Simulation summary

Q: What does rev-vdW-DF2 give for the P_Te defect in MoTaSe3Te (P3m1, No. 156) (substituted fraction x = 1/4)?
A: The D(E) averaged from about 0.4 eV below to about 0.4 eV above EF is 0.447 states/eV per atom.

Task: estimate the r2SCAN result for Hf4Zr2C3N3 (Cm).
Answer: D(E) averaged from about 0.4 eV below to about 0.4 eV above EF 0.215 states/eV per atom

Q: What does PBEsol give for the Ge_In defect in half-Heusler SnInLi (substituted fraction x = 1/8)?
A: The D(E) averaged from about 0.4 eV below to about 0.4 eV above EF is 0.198 states/eV per atom.

Q: What does PBEsol give for Nb4C3Si MAX phase?
A: The D(E) averaged from about 0.4 eV below to about 0.4 eV above EF is 0.409 states/eV per atom.

Q: What does PBE give for Cu substituting for Ru in B2 AlRu (Pm-3m) (1 in 16) (remark: doubtful)?
A: The D(E) averaged from about 0.4 eV below to about 0.4 eV above EF is 0.672 states/eV per atom.

Task: estimate the PBEsol result for Te3Se (Im-3m, No. 229).
Answer: D(E) averaged from about 0.4 eV below to about 0.4 eV above EF 0.548 states/eV per atom

Task: estimate the LDA result for S substituting for N in rock-salt ScN (Fm-3m) (1 in 16).
Answer: D(E) averaged from about 0.4 eV below to about 0.4 eV above EF 0.073 states/eV per atom

Q: What does RPBE+D3 give for In4SbAs3 (I-42m)?
A: The D(E) averaged from about 0.4 eV below to about 0.4 eV above EF is 0.421 states/eV per atom.

Experimentally, CrNiAs (P-62m) has an ordered moment of 1.25 μB (powder, for Cr, neutron diffraction).
Task: estimate the r2SCAN result for CrNiAs (chromium nickel arsenide) (P-62m, No. 189).
Answer: D(E) averaged from about 0.4 eV below to about 0.4 eV above EF 0.342 states/eV per atom, spin polarization ratio near the Fermi energy 26.15 % and largest on-site spin moment 3.178 μB

Task: estimate the PBE result for BiSnInNi6Sb (Pmm2, No. 25).
Answer: D(E) averaged from about 0.4 eV below to about 0.4 eV above EF 0.536 states/eV per atom

Q: What does r2SCAN give for the Vac_Ni^{0} defect (site 2 of 3) in Ni3Pt5Ge2Si6 (Pm, No. 6) (supercell size: 32 atoms)?
A: The D(E) averaged from about 0.4 eV below to about 0.4 eV above EF is 0.288 states/eV per atom.

Q: What does PBEsol give for the As_Se defect (next to 3 Hf) in TiHfSe2Te2 (P3m1, No. 156) (25% As-doped)?
A: The D(E) averaged from about 0.4 eV below to about 0.4 eV above EF is 0.413 states/eV per atom.

Q: What does GFN1-xTB (tight binding) give for the Vac_Mo^{0} defect in MoSi3C4 (P3m1, No. 156) (supercell size: 32 atoms) (remark: doubtful: the average over energy may be far from the value at the Fermi level itself, and can even change the other way)?
A: The D(E) averaged from about 0.4 eV below to about 0.4 eV above EF is 0.288 states/eV per atom.

Q: What does LDA give for SnZn2Li6Pt6Ge (Fmm2, No. 42)?
A: The D(E) averaged from about 0.4 eV below to about 0.4 eV above EF is 0.394 states/eV per atom and the mixing energy relative to Pt3Li3ZnSn and Pt3Li3ZnGe in the Pmm2 structure is -0.112 meV/atom.

Q: What does PBEsol give for Ni4GeSi3 (Amm2, No. 38)?
A: The D(E) averaged from about 0.4 eV below to about 0.4 eV above EF is 0.304 states/eV per atom.

Task: estimate the PBE result for the Va_Si^{0} defect (site 2 of 2) in VSiC2 (P3m1, No. 156) (supercell size: 32 atoms) (remark: doubtful: the average over energy may be far from the value at the Fermi level itself, and can even change the other way).
Answer: D(E) averaged from about 0.4 eV below to about 0.4 eV above EF 0.467 states/eV per atom

Q: What does PBE give for the Vac_W^{0} defect in MoW2N3 (molybdenum tungsten nitride) (R32, No. 155) (supercell size: 24 atoms)?
A: The D(E) averaged from about 0.4 eV below to about 0.4 eV above EF is 0.451 states/eV per atom.

Task: estimate the LDA result for FeVTe4 (iron vanadium telluride) (P-6m2, No. 187).
Answer: D(E) averaged from about 0.4 eV below to about 0.4 eV above EF 0.625 states/eV per atom, spin polarization ratio near the Fermi energy -19.22 % and largest on-site spin moment 2.196 μB

Q: What does PBEsol give for the Vac_Co^{0} defect (site 1 of 2) in G-phase Al16Co7Zr6 (supercell size: 29 atoms)?
A: The D(E) averaged from about 0.4 eV below to about 0.4 eV above EF is 0.730 states/eV per atom.

Q: What does vdW-DF-cx give for a neutral Pd vacancy in CaPd2P2 (I4/mmm) (25-atom cell)?
A: The D(E) averaged from about 0.4 eV below to about 0.4 eV above EF is 0.381 states/eV per atom.

Q: What does LDA give for HfTi5N6 (hafnium titanium nitride) (P2/m, No. 10)?
A: The D(E) averaged from about 0.4 eV below to about 0.4 eV above EF is 0.397 states/eV per atom.

Task: estimate the r2SCAN result for rhombohedral Bi (R-3m) (remark: doubtful).
Answer: D(E) averaged from about 0.4 eV below to about 0.4 eV above EF 0.141 states/eV per atom

Task: estimate the PBEsol result for a neutral B vacancy in AlB2-type YB2 (P6/mmm) (24-atom cell).
Answer: D(E) averaged from about 0.4 eV below to about 0.4 eV above EF 0.333 states/eV per atom

Task: estimate the PBE result for Pt2Pd2SiGe3 (I4mm, No. 107).
Answer: D(E) averaged from about 0.4 eV below to about 0.4 eV above EF 0.230 states/eV per atom and mixing energy relative to Pd4SiGe3 and Pt4SiGe3 in the I4mm structure 3.300 meV/atom

Q: What does r2SCAN give for the Ga_Sn defect in CdSnAs2 (cadmium tin arsenide) (R-3m, No. 166) (substituted fraction x = 1/7)?
A: The D(E) averaged from about 0.4 eV below to about 0.4 eV above EF is 0.483 states/eV per atom.

Task: estimate the PBEsol result for the Ga_Sn defect in L21 SnFe2Ti (substituted fraction x = 1/8).
Answer: D(E) averaged from about 0.4 eV below to about 0.4 eV above EF 0.416 states/eV per atom

Q: What does r2SCAN give for the Br_S defect (site 2 of 4) in MoW3S4Te4 (Pm, No. 6) (substituted fraction x = 1/8)?
A: The D(E) averaged from about 0.4 eV below to about 0.4 eV above EF is 0.263 states/eV per atom.

Q: What does PBEsol give for the Vac_W^{0} defect in WMoSi4 (tungsten molybdenum silicide) (P21/m, No. 11) (supercell size: 24 atoms)?
A: The D(E) averaged from about 0.4 eV below to about 0.4 eV above EF is 0.110 states/eV per atom.

Task: estimate the rev-vdW-DF2 result for the Mo_S^{0} defect (next to 3 Mo) in TaMoS4 (tantalum molybdenum sulfide) (P-6m2, No. 187) (supercell size: 24 atoms).
Answer: D(E) averaged from about 0.4 eV below to about 0.4 eV above EF 0.417 states/eV per atom

Task: estimate the PBE result for the Ga_V defect in WVS4 (tungsten vanadium sulfide) (P-6m2, No. 187) (substituted fraction x = 1/4).
Answer: D(E) averaged from about 0.4 eV below to about 0.4 eV above EF 0.341 states/eV per atom, spin polarization ratio near the Fermi energy 16.90 %, total spin magnetic moment of the cell 2.762 μB and largest on-site spin moment 1.069 μB

Q: What does r2SCAN+D3(BJ) give for the As_S defect (site 1 of 4) in TaMo3S8 (tantalum molybdenum sulfide) (P-6m2, No. 187) (substituted fraction x = 1/24)?
A: The D(E) averaged from about 0.4 eV below to about 0.4 eV above EF is 0.188 states/eV per atom.

Task: estimate the MS2 result for the Sb_Pt defect in PtTe (platinum telluride) (R-3m, No. 166) (substituted fraction x = 1/14).
Answer: D(E) averaged from about 0.4 eV below to about 0.4 eV above EF 0.465 states/eV per atom